Computed values

Within PBE+U, orthorhombic LiLuCr₂O₆ in Pmn2₁ is found to have a volume per atom of 10.1 Å^3/atom.

ScCu2InO4 in C2/m was studied in r2SCAN, where its volume per atom equals 13.3 Å^3/atom.

Within r2SCAN, tetragonal Pb₃Hf₂O₇ in I4/mmm is found to have a volume per atom of 14.9 Å^3/atom.

hexagonal BaAlSn in P6̄m2 was studied in PET-MAD-S 1.6 (machine-learned potential), where its volume per atom equals 32.5 Å^3/atom.

In the lab, TlO4Cl (F-43m) shows a volume of 18.36 Å³/atom (diffraction). Within SevenNet-l3i5 (machine-learned potential), cubic TlO₄Cl in F4̄3m is found to have a volume per atom of 19.6 Å^3/atom.

Within PBE, half-Heusler LaPtBi in F4̄3m is found to have a volume per atom of 28.6 Å^3/atom.

Within PBE+U, rhombohedral Rb₂FeSe₂O₆ in R3̄m is found to have a volume per atom of 17.0 Å^3/atom.

ScInAlN3 in P4mm was studied in PBEsol, where its volume per atom equals 10.9 Å^3/atom.

cubic CsMnF₃ was studied in PBEsol (remark: not the ground state), where its volume per atom equals 15.9 Å^3/atom.

Measurements on GeS2 (I-42d) find a volume of 22.88 Å³/atom (diffraction). trigonal GeS₂ in P3₂21 was studied in PBE+D3(BJ), where its volume per atom equals 22.5 Å^3/atom.

Within SevenNet-l3i5 (machine-learned potential), tetragonal Rb₂ScAgCl₆ in P4/mmm is found to have a volume per atom of 29.1 Å^3/atom.

trigonal GeSi₂ in P3m1 (+1% axial strain in the [0001] direction) was studied in GFN1-xTB (tight binding), where its volume per atom equals 22.8 Å^3/atom.